DFT results

AsP (space group P3m1) by HSE06 → computed band gap 0.97 eV [observed: P0.5As0.5 (alloy, Cmce): band gap 0.26 eV (absorption edge from polarised infrared reflection)]
K<sub>2</sub>PdPoSe (space group Imm2, no. 44) by vdW-DF-cx → formation energy -0.75 eV/atom
HgBe<sub>3</sub>Br<sub>8</sub> (mercury beryllium bromide) (space group Cc, no. 9) by r²SCAN → volume 58.5 Å³/atom
Ge<sub>4</sub>PSbTe<sub>4</sub> (space group R3m, no. 160) by r²SCAN → density 5.81 g/cm³, energy above competing phases 84 meV/atom, cohesive energy 3.05 eV/atom
Ge<sub>5</sub>Mn<sub>4</sub>O<sub>20</sub>Ti<sub>3</sub> (space group P-1, no. 2) by HSE06, on the structure from r²SCAN+U → electronic permittivity 3.98
HoNiZnSi<sub>2</sub> (holmium nickel zinc silicide) (space group P4/nmm, no. 129) by r²SCAN → density 7.37 g/cm³, states at Fermi level 0.26 per eV per atom
scandium carbodiimide (space group R-3c, no. 167) by r²SCAN+rVV10 → volume 13.3 Å³/atom
Li<sub>5</sub>MgZnAs<sub>3</sub> (lithium magnesium zinc arsenide) (space group P6<sub>3</sub>mc, no. 186) by r²SCAN → magnetic moment 0.00 μB/atom
Hg2ReO5 (space group P-1) by r²SCAN → volume 19.2 Å³/atom
TiNiP (titanium nickel phosphide) (space group Pnma, no. 62) by r²SCAN → shear modulus 106 GPa, Young's modulus 271 GPa
Cr<sub>3</sub>N (chromium nitride) (space group P6<sub>3</sub>22, no. 182), (10-10)-oriented surface, spin polarisation off by PBEsol → work function 4.24 eV
thortveitite-type Sc2Ge2O7 (space group C2/m) by Meep, on r²SCAN with the gap of HSE06 → wire-grid extinction ratio at 193 nm 2.0 dB, wire-grid transmittance at 193 nm 86 %